Stillinger-Weber (force field) predicts that CdHgSeTe in Pm (+0.8% uniaxial strain along [001]) has a volume of 30.9 Å³/atom.

BEEF-vdW gives VPtTe4 in P-3m1 a density of electronic states g(E) within roughly 0.2 eV on either side of the Fermi level of 0.664 states/eV per atom, a spin polarization P close to the Fermi level of 65.96 % and a largest single-site spin moment (m_max) of 1.799 μ_B.

DFT-HSE06 gives NbMo in Fd-3m, #227 a volume of 16.4 Å³/atom.

HISS predicts that K2SCl6 in C2/m has a volume of 26.0 Å³/atom.

DFT-HSE06 predicts that RuPdNi2Si8 in P4/mmm, #123 has a lowest optical-branch frequency at the BZ center (negative for an imaginary mode) of 121.5 cm^-1.

evGW@r2SCAN predicts that Ba4Te3O in Pm-3m, #221 has a computed minimum direct band gap of 1.708 eV.

MACE-MPA-0 (machine-learned potential) predicts that Ni2Ag3 in R-3m, #166 has a bulk modulus B of 110 GPa.

BEEF-vdW gives CoRuPd4Al6 in I4/mmm, #139 a density of electronic states g(E) within roughly 0.4 eV on either side of the Fermi level of 0.339 states/eV per atom and a largest normal-mode wavenumber at the simulation cell's Brillouin-zone center of 350.4 cm^-1.

DFT-PBEsol gives LaAu2Zn3 in P6/mmm a room-temperature resistivity of 30.1 μΩ·cm.

DFT-PBEsol gives Sc2FeCuCo4C2 in I4/mmm, #139 (pressure: 8 GPa) (remark: without LO-TO splitting) a highest Γ-point phonon frequency of 760 cm^-1.

DFT-PBEsol predicts that Ba2CaTe3 in P-3m1 has a static εr of 12.9.

GAM predicts that Rb3Sc2AlSb3H3 in R3, #146 has an energy relative to the composition-weighted average of RbScSbH and RbAlSbH in their P3m1 forms of 17.14 meV per atom.

r2SCAN+SOC gives V2CuC in R3m, #160 a volume of 11.4 Å³/atom.

PBE0 predicts that In5P3As2 in I-4m2, #119 has a computed VBM–CBM gap of 1.36 eV. As measured, In5P3As2 (alloy, F-43m) has a band gap of 0.93 eV (film, 4 K, photoluminescence).

WC gives Ca4ZnSe5 in I-4m2, #119 an E_f of -1.53 eV atom⁻¹.

MACE-MPA-0 (machine-learned potential) gives CuAg2SbTe4 in Cmmm, #65 a volume of 25.7 Å³/atom.